1. CoNiW2P4 (P-3m1, No. 164), pressure: 3 GPa: LDA V/N 13 Å³ per atom
2. PuPt2 (Fd-3m, No. 227): HSE V/N 19 Å³ per atom [experiment: volume 18.53 Å³/atom (diffraction)]
3. Ag3AsO4 (silver arsenate) (P-43n, No. 218), -3% biaxial strain parallel to (001): GGA-PBEsol V/N 14 Å³ per atom [experiment: unstrained Ag3AsO4 (P-43n): volume 14.31 Å³/atom (diffraction)]
4. NiPO4 (nickel(III) phosphate) (I4_1/a, No. 88), pressure: 6 GPa: r²SCAN V/N 10 Å³ per atom
5. SiSn (I-4m2, No. 119): PET-MAD-S 1.6 (machine-learned potential) V/N 22 Å³ per atom
6. Cd4SSe3 (P4/mmm, No. 123): PET-OMAD-S (machine-learned potential) V/N 22 Å³ per atom
7. Na2IrF6 (sodium hexafluoroiridate(IV)) (P-31m, No. 162), pressure: 15 GPa: r2SCAN+rVV10 (remark: doubtful: the run may have ended in a false, metastable or unconverged electronic or spin state) V/N 11 Å³ per atom
8. Ba2SiTeSe3 (P2_1/m, No. 11): r²SCAN V/N 32 Å³ per atom